Si4Ge3C in P-43m
functional: DFT (LDA)
volume: 17.8 A^3/atom

antiperovskite Sc3InB, P = 6 GPa
functional: DFT-r2SCAN
volume: 19.3 A^3/atom
expt.: Sc3InB (Pm-3m) at ambient pressure: volume = 18.96 Å³/atom (diffraction)